DFT results

With DFT (PBEsol), we obtain for the Sr-Cu-In compound SrCu2In2 in I4/mmm a ΔE_f of -0.2 eV atom⁻¹.
With BEEF-vdW, we obtain for NiCuGe3O8 in Cm (under biaxial strain of -2.25% in the (100) plane) an atomic volume of 11 Å^3/atom.
Calculations on the La-Y-Pt compound LaYPt2 in Amm2 with r2SCAN+SOC yield an average DOS within approximately ±0.2 eV of the Fermi level of 0.645 states/eV per atom and a mean Fermi velocity ⟨v_F⟩ of 4.593 10⁵ m/s.
With r2SCAN meta-GGA, we obtain for yttrium aluminum nitride (Y2AlN3) in Immm (under biaxial strain of +2.4% in the (010) plane) (remark: without LO-TO splitting) a highest optical phonon frequency at Γ of 558 cm^-1.
Calculations on Y2LuAlO6 in R-3 with DFT (PBEsol) (remark: doubtful) yield a directionally averaged hole effective mass (harmonic mean) of 1.590 m_e.
With r2SCAN meta-GGA, we obtain for the Y-Co-Rh-Sn compound Y2Co2RhSn in C2/m (remark: doubtful: it relaxed to a cell whose proportions differ from the given one's by over 8%) an average DOS within approximately ±0.2 eV of the Fermi level of 0.664 states/eV per atom, a spin polarization P close to the Fermi level of -27.82 %, an isotropic shear modulus μ (Hill approximation) of 44.64 GPa, a Hill-averaged Young's modulus of 117.3 GPa, a highest spin magnetic moment among all atomic sites of 1.778 μ_B and a VRH Poisson's ratio of 0.314.
Calculations on bismuth indium scandium telluride (BiIn2ScTe6) in Cm with r2SCAN+rVV10 yield a theoretical minimum vertical band gap of 0.889 eV.
Calculations on the Ba-Zn-In compound BaZnIn in C2/m with r2SCAN+SOC yield an atomic volume of 29 Å^3/atom.
With DFT-LDA, we obtain for lead cadmium tin telluride (Pb2CdSnTe4) in P4mm (under biaxial strain of -0.8% in the (110) plane) an average DOS within approximately ±0.2 eV of the Fermi level of 0.139 states/eV per atom.
Calculations on tantalum zirconium titanium nitride (TaZr3Ti2N6) in P-3m1 with DFT (PBEsol) yield an incompressibility of 287 GPa.
Calculations on thallium copper selenide (TlCu3Se2) in C2/m with WC (remark: doubtful: it includes the strain energy of another functional's geometry) yield a ΔE_f of -0.2 eV atom⁻¹.
With DFT-LDA, we obtain for TiTa3N4 in P-6m2 an average DOS within approximately ±0.2 eV of the Fermi level of 0.457 states/eV per atom.
Calculations on Li2Be2PAs in P4mm with DFT (PBEsol) yield a theoretical minimum vertical band gap of 1.392 eV.
With DFT (PBEsol), we obtain for AlCdSbS in R3m a theoretical band gap of 0.2 eV.
Calculations on yttrium scandium indium nitride (YScIn2N4) in R-3m with MACE-MPA-0 (machine-learned potential) yield a ΔE_f of -0.8 eV atom⁻¹.
Calculations on the La-Pt-Ga-Al compound LaPtGa2Al in Imm2 with optB88-vdW (remark: doubtful: it includes the strain energy of another functional's geometry) yield a ΔE_f of -0.9 eV atom⁻¹.
Calculations on HfO2 in P42/nmc (at 2.5 GPa) with N12-SX yield a theoretical minimum vertical band gap of 6.718 eV. Measurements on HfO2 (monoclinic, P21/c) at ambient pressure find a smallest direct gap of 5.61 eV (powder, 300 K, diffuse reflectance).
With r2SCAN meta-GGA, we obtain for Sn4Ge7Si in P3m1 (under biaxial strain of -2% in the (0001) plane) (remark: without LO-TO splitting) a highest optical phonon frequency at Γ of 369 cm^-1.
With LAK, we obtain for the Co-Hf-Ga compound Co2HfGa in P4/mmm an average DOS within approximately ±0.2 eV of the Fermi level of 0.555 states/eV per atom and a mean Fermi velocity ⟨v_F⟩ of 3.427 10⁵ m/s.
Calculations on chalcopyrite ZnSiAs2 with GW (G0W0@PBEsol) yield a theoretical minimum vertical band gap of 1.570 eV. Experiment gives ZnSiAs2 (I-42d) a smallest direct gap of 2.12 eV (300 K, reflectance spectra).
With MS2, we obtain for wurtzite Si0.5Ge0.5 in P6_3mc an atomic volume of 21 Å^3/atom.
Calculations on cesium silver arsenide (Cs3Ag3As2) in R-3m (cell parameters taken from Cs3Ag3P2) with BLYP yield a theoretical minimum vertical band gap of 1.564 eV.
With HSE12, we obtain for lanthanum nickel oxide (La2NiO2) in I4/mmm an average DOS within approximately ±0.2 eV of the Fermi level of 0.210 states/eV per atom, a spin polarization P close to the Fermi level of 7.54 % and a highest spin magnetic moment among all atomic sites of 1.043 μ_B.
With DFT (PBEsol), we obtain for NbV2 in Fd-3m an electron-phonon resistivity at 300 K of 97 micro-ohm cm.
Calculations on the Ti-Ag compound TiAg2 in Cmcm with DFT (PBEsol) (remark: not the ground state) yield an atomic volume of 16 Å^3/atom.
With HSEsol, we obtain for AgNCO in P2_1/m a theoretical minimum vertical band gap of 4.549 eV.
With r2SCAN meta-GGA, we obtain for ordered Cd0.75Zn0.25S in P-43m (remark: without LO-TO splitting) a highest optical phonon frequency at Γ of 299 cm^-1.
Calculations on strontium scandium oxide (SrSc2O4) in P2_1/m with HSE06 hybrid DFT yield a theoretical band gap of 5.7 eV.
With r2SCAN meta-GGA, we obtain for SnGeSi4 in P3m1 (under uniaxial strain of +0.8% in the [0001] direction) an average DOS within approximately ±0.4 eV of the Fermi level of 0.072 states/eV per atom, a strain energy of 0.751 meV/atom and a uniaxial stress (tension positive) of 1.294 GPa.
With PET-OMAD-S (machine-learned potential), we obtain for the Hf-Pd-Ag-Al compound HfPdAgAl in F-43m an incompressibility of 141 GPa.
With HSE06 hybrid DFT, we obtain for barium palladium platinum hydride (Ba2PdPtH8) in C2/m a theoretical minimum vertical band gap of 3.338 eV and a directionally averaged hole effective mass (harmonic mean) of 0.592 m_e.
With rVV10, we obtain for Bi3SbTe6 in Cm a ΔE_f of -0.2 eV atom⁻¹.